First-principles data

ordered Mg0.25Zn0.5Hg0.25Te in Pm by DFT-PBEsol → electron band mass 0.06 m₀
CdCN2 in R-3m by vdW-DF → volume 14.3 A^3/atom; vs lab value: volume 13.10 Å³/atom (diffraction)
full-Heusler TaFe2Al in Fm-3m, +2.4% biaxial strain in the (110) plane by PBEsol+SOC → calculated E_gap 0.00 eV
In5AlP4As2 in P3m1, ε_biax = +2.4% in the (0001) plane, all other strains zero by DFT-HSE06 (remark: without LO-TO splitting) → highest-frequency Γ mode without LO–TO splitting 416 cm^-1
Zr2AgAuZn2 in P-6m2 by HISS → volume 17.8 A^3/atom
Ca2AgPtIn4 in Amm2 by DFT-r2SCAN → avg. distance from Ag to its 9 NNs 2.954 angstrom
In2Ga3P2As3 in Imm2 by HSEsol → calculated E_gap 1.19 eV
Ta4RhAu3 in I4/mmm by WC → electronic DOS in a window of about ±0.2 eV centered on the Fermi energy 0.604 states/eV per atom